Computed values

| crystal | space group | case | measured | theory | result |
|---|---|---|---|---|---|
| BaCd2Tl2 | I4/mmm | element: Ba | - | PET-MAD, harmonic (on a structure that the potential relaxed and DFT didn't) | lowest Γ-point optical phonon frequency from a machine-learned potential (negative if imaginary) 32 cm^-1; highest zone-centre mode wavenumber from an ML force field neglecting LO/TO splitting 141 cm^-1; lowest phonon frequency at cell-doubling wavevectors from a machine-learning potential (negative if imaginary) 9 cm^-1; highest phonon frequency from a machine-learned interatomic potential 148 cm^-1; average phonon frequency from a machine-learning interatomic potential 67 cm^-1; upper-to-lower edge frequency ratio of the lowest phonon band gap (machine-learning potential, 1 if no gap) 1.31 |
| Ba4Sr2CaO7 | Imm2 | - | - | a learned potential, harmonic, on a structure that the potential relaxed and DFT didn't | lowest Γ-point optical phonon frequency from a machine-learned potential (negative if imaginary) 46 cm^-1; highest zone-centre mode wavenumber from an ML force field neglecting LO/TO splitting 529 cm^-1; lowest phonon frequency at cell-doubling wavevectors from a machine-learning potential (negative if imaginary) 24 cm^-1; largest imaginary phonon frequency from a machine-learning potential (given as negative, 0 if none) 0 cm^-1; highest phonon frequency from a machine-learned interatomic potential 573 cm^-1; average phonon frequency from a machine-learning interatomic potential 197 cm^-1 |
| HfTaH3 | P4/nmm | element: H | - | PET-OMat, harmonic (on a structure that the potential relaxed and DFT didn't) | lowest Γ-point optical phonon frequency from a machine-learned potential (negative if imaginary) 81 cm^-1; highest zone-centre mode wavenumber from an ML force field neglecting LO/TO splitting 1360 cm^-1; lowest phonon frequency at cell-doubling wavevectors from a machine-learning potential (negative if imaginary) 36 cm^-1; largest imaginary phonon frequency from a machine-learning potential (given as negative, 0 if none) 0 cm^-1; highest phonon frequency from a machine-learned interatomic potential 1398 cm^-1; average phonon frequency from a machine-learning interatomic potential 786 cm^-1 |
| Li2WO4 | P2_12_12_1 | - | - | a learned potential, harmonic, on a structure that the potential relaxed and DFT didn't | lowest Γ-point optical phonon frequency from a machine-learned potential (negative if imaginary) 63 cm^-1; highest zone-centre mode wavenumber from an ML force field neglecting LO/TO splitting 930 cm^-1; lowest phonon frequency at cell-doubling wavevectors from a machine-learning potential (negative if imaginary) 43 cm^-1; largest imaginary phonon frequency from a machine-learning potential (given as negative, 0 if none) 0 cm^-1; highest phonon frequency from a machine-learned interatomic potential 930 cm^-1; average phonon frequency from a machine-learning interatomic potential 411 cm^-1 |
| Sb2SiO5 | P2_1/c | - | - | a learned potential, harmonic, on a structure that the potential relaxed and DFT didn't | lowest Γ-point optical phonon frequency from a machine-learned potential (negative if imaginary) 29 cm^-1; highest zone-centre mode wavenumber from an ML force field neglecting LO/TO splitting 1032 cm^-1; lowest phonon frequency at cell-doubling wavevectors from a machine-learning potential (negative if imaginary) 22 cm^-1; largest imaginary phonon frequency from a machine-learning potential (given as negative, 0 if none) 0 cm^-1; highest phonon frequency from a machine-learned interatomic potential 1063 cm^-1; average phonon frequency from a machine-learning interatomic potential 418 cm^-1 |
| K4Cu3Sn20 | R3 | element: K | - | a learned potential, harmonic, on a structure that the potential relaxed and DFT didn't | lowest Γ-point optical phonon frequency from a machine-learned potential (negative if imaginary) 27 cm^-1; highest zone-centre mode wavenumber from an ML force field neglecting LO/TO splitting 214 cm^-1; lowest phonon frequency at cell-doubling wavevectors from a machine-learning potential (negative if imaginary) 11 cm^-1; largest imaginary phonon frequency from a machine-learning potential (given as negative, 0 if none) 0 cm^-1; highest phonon frequency from a machine-learned interatomic potential 215 cm^-1; average phonon frequency from a machine-learning interatomic potential 105 cm^-1 |
| La2BeO4 | P2_1/c | - | - | a learned potential, harmonic, on a structure that the potential relaxed and DFT didn't | lowest Γ-point optical phonon frequency from a machine-learned potential (negative if imaginary) 70 cm^-1; highest zone-centre mode wavenumber from an ML force field neglecting LO/TO splitting 844 cm^-1; lowest phonon frequency at cell-doubling wavevectors from a machine-learning potential (negative if imaginary) 34 cm^-1; largest imaginary phonon frequency from a machine-learning potential (given as negative, 0 if none) 0 cm^-1; highest phonon frequency from a machine-learned interatomic potential 875 cm^-1; average phonon frequency from a machine-learning interatomic potential 363 cm^-1 |
| NaInSnTe4 | I-4 | element: In | - | PET-OMAD, harmonic (on a structure that the potential relaxed and DFT didn't) | lowest Γ-point optical phonon frequency from a machine-learned potential (negative if imaginary) 34 cm^-1; highest zone-centre mode wavenumber from an ML force field neglecting LO/TO splitting 185 cm^-1; lowest phonon frequency at cell-doubling wavevectors from a machine-learning potential (negative if imaginary) 13 cm^-1; largest imaginary phonon frequency from a machine-learning potential (given as negative, 0 if none) 0 cm^-1; highest phonon frequency from a machine-learned interatomic potential 193 cm^-1; average phonon frequency from a machine-learning interatomic potential 103 cm^-1 |
| K2NaI3O9 | P3c1 | element: K | - | a learned potential, harmonic, on a structure that the potential relaxed and DFT didn't | lowest Γ-point optical phonon frequency from a machine-learned potential (negative if imaginary) 41 cm^-1; highest zone-centre mode wavenumber from an ML force field neglecting LO/TO splitting 817 cm^-1; lowest phonon frequency at cell-doubling wavevectors from a machine-learning potential (negative if imaginary) 24 cm^-1; largest imaginary phonon frequency from a machine-learning potential (given as negative, 0 if none) 0 cm^-1; highest phonon frequency from a machine-learned interatomic potential 846 cm^-1; average phonon frequency from a machine-learning interatomic potential 301 cm^-1 |
| LiAgTe | P4/nmm | element: Ag | - | PET-OMAD, harmonic (on a structure that the potential relaxed and DFT didn't) | lowest Γ-point optical phonon frequency from a machine-learned potential (negative if imaginary) -26 cm^-1; highest zone-centre mode wavenumber from an ML force field neglecting LO/TO splitting 306 cm^-1; lowest phonon frequency at cell-doubling wavevectors from a machine-learning potential (negative if imaginary) -28 cm^-1; largest imaginary phonon frequency from a machine-learning potential (given as negative, 0 if none) -28 cm^-1; highest phonon frequency from a machine-learned interatomic potential 339 cm^-1 |
| BiB3S6 | Cc | - | - | a learned potential, harmonic, on a structure that the potential relaxed and DFT didn't | lowest Γ-point optical phonon frequency from a machine-learned potential (negative if imaginary) 25 cm^-1; highest zone-centre mode wavenumber from an ML force field neglecting LO/TO splitting 985 cm^-1; lowest phonon frequency at cell-doubling wavevectors from a machine-learning potential (negative if imaginary) 14 cm^-1; largest imaginary phonon frequency from a machine-learning potential (given as negative, 0 if none) 0 cm^-1; highest phonon frequency from a machine-learned interatomic potential 995 cm^-1; average phonon frequency from a machine-learning interatomic potential 365 cm^-1 |
| Ru2CuSb | Fm-3m | element: Sb | - | PET-OMAD, harmonic (on a structure that the potential relaxed and DFT didn't) | lowest Γ-point optical phonon frequency from a machine-learned potential (negative if imaginary) 153 cm^-1; highest zone-centre mode wavenumber from an ML force field neglecting LO/TO splitting 212 cm^-1; lowest phonon frequency at cell-doubling wavevectors from a machine-learning potential (negative if imaginary) 76 cm^-1; largest imaginary phonon frequency from a machine-learning potential (given as negative, 0 if none) 0 cm^-1; highest phonon frequency from a machine-learned interatomic potential 238 cm^-1; average phonon frequency from a machine-learning interatomic potential 159 cm^-1 |
| CaNi2B2N | I4/mmm | - | - | a learned potential, harmonic, on a structure that the potential relaxed and DFT didn't | lowest Γ-point optical phonon frequency from a machine-learned potential (negative if imaginary) 191 cm^-1; highest zone-centre mode wavenumber from an ML force field neglecting LO/TO splitting 1212 cm^-1; lowest phonon frequency at cell-doubling wavevectors from a machine-learning potential (negative if imaginary) 107 cm^-1; largest imaginary phonon frequency from a machine-learning potential (given as negative, 0 if none) 0 cm^-1; highest phonon frequency from a machine-learned interatomic potential 1222 cm^-1; average phonon frequency from a machine-learning interatomic potential 392 cm^-1 |
| RbSrAs | P4/nmm | element: Sr | - | a learned potential, harmonic, on a structure that the potential relaxed and DFT didn't | lowest Γ-point optical phonon frequency from a machine-learned potential (negative if imaginary) 27 cm^-1; highest zone-centre mode wavenumber from an ML force field neglecting LO/TO splitting 164 cm^-1; lowest phonon frequency at cell-doubling wavevectors from a machine-learning potential (negative if imaginary) -25 cm^-1; largest imaginary phonon frequency from a machine-learning potential (given as negative, 0 if none) -25 cm^-1; highest phonon frequency from a machine-learned interatomic potential 181 cm^-1 |
| Pb2GeS3 | P-1 | - | - | a learned potential, harmonic, on a structure that the potential relaxed and DFT didn't | lowest Γ-point optical phonon frequency from a machine-learned potential (negative if imaginary) -62 cm^-1; highest zone-centre mode wavenumber from an ML force field neglecting LO/TO splitting 256 cm^-1; lowest phonon frequency at cell-doubling wavevectors from a machine-learning potential (negative if imaginary) -48 cm^-1; largest imaginary phonon frequency from a machine-learning potential (given as negative, 0 if none) -62 cm^-1; highest phonon frequency from a machine-learned interatomic potential 265 cm^-1 |
| PbCu2SnTe3 | Pnma | - | - | a learned potential, harmonic, on a structure that the potential relaxed and DFT didn't | lowest Γ-point optical phonon frequency from a machine-learned potential (negative if imaginary) -47 cm^-1; highest zone-centre mode wavenumber from an ML force field neglecting LO/TO splitting 221 cm^-1; lowest phonon frequency at cell-doubling wavevectors from a machine-learning potential (negative if imaginary) -47 cm^-1; largest imaginary phonon frequency from a machine-learning potential (given as negative, 0 if none) -47 cm^-1; highest phonon frequency from a machine-learned interatomic potential 221 cm^-1 |
| Mg3ZnTe | R3m | - | - | a learned potential, harmonic, on a structure that the potential relaxed and DFT didn't | lowest Γ-point optical phonon frequency from a machine-learned potential (negative if imaginary) 17 cm^-1; highest zone-centre mode wavenumber from an ML force field neglecting LO/TO splitting 282 cm^-1; lowest phonon frequency at cell-doubling wavevectors from a machine-learning potential (negative if imaginary) -16 cm^-1; largest imaginary phonon frequency from a machine-learning potential (given as negative, 0 if none) -16 cm^-1; highest phonon frequency from a machine-learned interatomic potential 294 cm^-1 |
| NaBiS2 | R-3m | - | - | a learned potential, harmonic, on a structure that the potential relaxed and DFT didn't | lowest Γ-point optical phonon frequency from a machine-learned potential (negative if imaginary) 58 cm^-1; highest zone-centre mode wavenumber from an ML force field neglecting LO/TO splitting 257 cm^-1; lowest phonon frequency at cell-doubling wavevectors from a machine-learning potential (negative if imaginary) 29 cm^-1; largest imaginary phonon frequency from a machine-learning potential (given as negative, 0 if none) 0 cm^-1; highest phonon frequency from a machine-learned interatomic potential 281 cm^-1; average phonon frequency from a machine-learning interatomic potential 148 cm^-1 |
| SrPt3As | P4mm | - | - | PET-OMAD, harmonic, on a structure that the potential relaxed and DFT didn't | lowest Γ-point optical phonon frequency from a machine-learned potential (negative if imaginary) 77 cm^-1; highest zone-centre mode wavenumber from an ML force field neglecting LO/TO splitting 279 cm^-1; lowest phonon frequency at cell-doubling wavevectors from a machine-learning potential (negative if imaginary) 43 cm^-1; largest imaginary phonon frequency from a machine-learning potential (given as negative, 0 if none) 0 cm^-1; highest phonon frequency from a machine-learned interatomic potential 289 cm^-1; average phonon frequency from a machine-learning interatomic potential 125 cm^-1 |
| SrTlSn | P6_3mc | - | - | a learned potential, harmonic, on a structure that the potential relaxed and DFT didn't | lowest Γ-point optical phonon frequency from a machine-learned potential (negative if imaginary) 46 cm^-1; highest zone-centre mode wavenumber from an ML force field neglecting LO/TO splitting 144 cm^-1; lowest phonon frequency at cell-doubling wavevectors from a machine-learning potential (negative if imaginary) 21 cm^-1; largest imaginary phonon frequency from a machine-learning potential (given as negative, 0 if none) 0 cm^-1; highest phonon frequency from a machine-learned interatomic potential 150 cm^-1; average phonon frequency from a machine-learning interatomic potential 88 cm^-1 |
| YCu3Zn2 | P6/mmm | element: Y | - | PET-MAD, harmonic, on a structure that the potential relaxed and DFT didn't | lowest Γ-point optical phonon frequency from a machine-learned potential (negative if imaginary) 44 cm^-1; highest zone-centre mode wavenumber from an ML force field neglecting LO/TO splitting 253 cm^-1; lowest phonon frequency at cell-doubling wavevectors from a machine-learning potential (negative if imaginary) 44 cm^-1; largest imaginary phonon frequency from a machine-learning potential (given as negative, 0 if none) 0 cm^-1; highest phonon frequency from a machine-learned interatomic potential 278 cm^-1; average phonon frequency from a machine-learning interatomic potential 146 cm^-1 |
| RbKSiO3 | P2_1 | - | - | a learned potential, harmonic, on a structure that the potential relaxed and DFT didn't | lowest Γ-point optical phonon frequency from a machine-learned potential (negative if imaginary) 37 cm^-1; highest zone-centre mode wavenumber from an ML force field neglecting LO/TO splitting 1009 cm^-1; lowest phonon frequency at cell-doubling wavevectors from a machine-learning potential (negative if imaginary) 18 cm^-1; largest imaginary phonon frequency from a machine-learning potential (given as negative, 0 if none) -15 cm^-1; highest phonon frequency from a machine-learned interatomic potential 1079 cm^-1 |
| KPtTl | Pnma | - | - | a learned potential, harmonic, on a structure that the potential relaxed and DFT didn't | lowest Γ-point optical phonon frequency from a machine-learned potential (negative if imaginary) 37 cm^-1; highest zone-centre mode wavenumber from an ML force field neglecting LO/TO splitting 159 cm^-1; lowest phonon frequency at cell-doubling wavevectors from a machine-learning potential (negative if imaginary) 26 cm^-1; largest imaginary phonon frequency from a machine-learning potential (given as negative, 0 if none) 0 cm^-1; highest phonon frequency from a machine-learned interatomic potential 161 cm^-1; average phonon frequency from a machine-learning interatomic potential 96 cm^-1 |
| NaAlBr4 | I4_1/a | element: Na | - | a learned potential, harmonic, on a structure that the potential relaxed and DFT didn't | lowest Γ-point optical phonon frequency from a machine-learned potential (negative if imaginary) 32 cm^-1; highest zone-centre mode wavenumber from an ML force field neglecting LO/TO splitting 404 cm^-1; lowest phonon frequency at cell-doubling wavevectors from a machine-learning potential (negative if imaginary) 10 cm^-1; highest phonon frequency from a machine-learned interatomic potential 438 cm^-1 |
| NaNbSe2 | P6_3/mmc | element: Nb | - | a learned potential, harmonic, on a structure that the potential relaxed and DFT didn't | lowest Γ-point optical phonon frequency from a machine-learned potential (negative if imaginary) 43 cm^-1; highest zone-centre mode wavenumber from an ML force field neglecting LO/TO splitting 322 cm^-1; lowest phonon frequency at cell-doubling wavevectors from a machine-learning potential (negative if imaginary) 29 cm^-1; largest imaginary phonon frequency from a machine-learning potential (given as negative, 0 if none) 0 cm^-1; highest phonon frequency from a machine-learned interatomic potential 323 cm^-1; average phonon frequency from a machine-learning interatomic potential 188 cm^-1 |
| TaH | I-4m2 | element: H | - | PET-OMat, harmonic (on a structure that the potential relaxed and DFT didn't) | lowest Γ-point optical phonon frequency from a machine-learned potential (negative if imaginary) 1126 cm^-1; highest zone-centre mode wavenumber from an ML force field neglecting LO/TO splitting 1352 cm^-1; lowest phonon frequency at cell-doubling wavevectors from a machine-learning potential (negative if imaginary) 102 cm^-1; largest imaginary phonon frequency from a machine-learning potential (given as negative, 0 if none) 0 cm^-1; highest phonon frequency from a machine-learned interatomic potential 1436 cm^-1; average phonon frequency from a machine-learning interatomic potential 721 cm^-1 |
| YBiCu2S4 | P3m1 | - | - | PET-MAD, harmonic (on a structure that the potential relaxed and DFT didn't) | lowest Γ-point optical phonon frequency from a machine-learned potential (negative if imaginary) 27 cm^-1; highest zone-centre mode wavenumber from an ML force field neglecting LO/TO splitting 338 cm^-1; lowest phonon frequency at cell-doubling wavevectors from a machine-learning potential (negative if imaginary) 17 cm^-1; largest imaginary phonon frequency from a machine-learning potential (given as negative, 0 if none) 0 cm^-1; highest phonon frequency from a machine-learned interatomic potential 342 cm^-1; average phonon frequency from a machine-learning interatomic potential 164 cm^-1 |
| La2Nb3Ge4 | Pnma | element: Ge | - | a learned potential, harmonic, on a structure that the potential relaxed and DFT didn't | lowest Γ-point optical phonon frequency from a machine-learned potential (negative if imaginary) 72 cm^-1; highest zone-centre mode wavenumber from an ML force field neglecting LO/TO splitting 259 cm^-1; lowest phonon frequency at cell-doubling wavevectors from a machine-learning potential (negative if imaginary) 39 cm^-1; largest imaginary phonon frequency from a machine-learning potential (given as negative, 0 if none) 0 cm^-1; highest phonon frequency from a machine-learned interatomic potential 260 cm^-1; average phonon frequency from a machine-learning interatomic potential 167 cm^-1 |
| Pd2As | P-62m | - | - | a learned potential, harmonic, on a structure that the potential relaxed and DFT didn't | lowest Γ-point optical phonon frequency from a machine-learned potential (negative if imaginary) 76 cm^-1; highest zone-centre mode wavenumber from an ML force field neglecting LO/TO splitting 222 cm^-1; lowest phonon frequency at cell-doubling wavevectors from a machine-learning potential (negative if imaginary) 35 cm^-1; largest imaginary phonon frequency from a machine-learning potential (given as negative, 0 if none) 0 cm^-1; highest phonon frequency from a machine-learned interatomic potential 240 cm^-1; average phonon frequency from a machine-learning interatomic potential 134 cm^-1 |
| AgReO4 | I-42d | - | AgReO4 (I41/a): highest zone-centre phonon = 943 cm⁻¹ (powder, Raman) | a learned potential, harmonic, on a structure that the potential relaxed and DFT didn't | lowest Γ-point optical phonon frequency from a machine-learned potential (negative if imaginary) -24 cm^-1; highest zone-centre mode wavenumber from an ML force field neglecting LO/TO splitting 994 cm^-1; lowest phonon frequency at cell-doubling wavevectors from a machine-learning potential (negative if imaginary) 15 cm^-1; highest phonon frequency from a machine-learned interatomic potential 995 cm^-1 |
| Li2ScRhSi2 | P-1 | - | - | a learned potential, harmonic, on a structure that the potential relaxed and DFT didn't | lowest Γ-point optical phonon frequency from a machine-learned potential (negative if imaginary) 96 cm^-1; highest zone-centre mode wavenumber from an ML force field neglecting LO/TO splitting 606 cm^-1; lowest phonon frequency at cell-doubling wavevectors from a machine-learning potential (negative if imaginary) 66 cm^-1; largest imaginary phonon frequency from a machine-learning potential (given as negative, 0 if none) 0 cm^-1; highest phonon frequency from a machine-learned interatomic potential 613 cm^-1; average phonon frequency from a machine-learning interatomic potential 263 cm^-1 |
| In5Sb | C2/m | - | - | a learned potential, harmonic, on a structure that the potential relaxed and DFT didn't | lowest Γ-point optical phonon frequency from a machine-learned potential (negative if imaginary) 16 cm^-1; highest zone-centre mode wavenumber from an ML force field neglecting LO/TO splitting 137 cm^-1; lowest phonon frequency at cell-doubling wavevectors from a machine-learning potential (negative if imaginary) 16 cm^-1; largest imaginary phonon frequency from a machine-learning potential (given as negative, 0 if none) 0 cm^-1; highest phonon frequency from a machine-learned interatomic potential 144 cm^-1; average phonon frequency from a machine-learning interatomic potential 74 cm^-1 |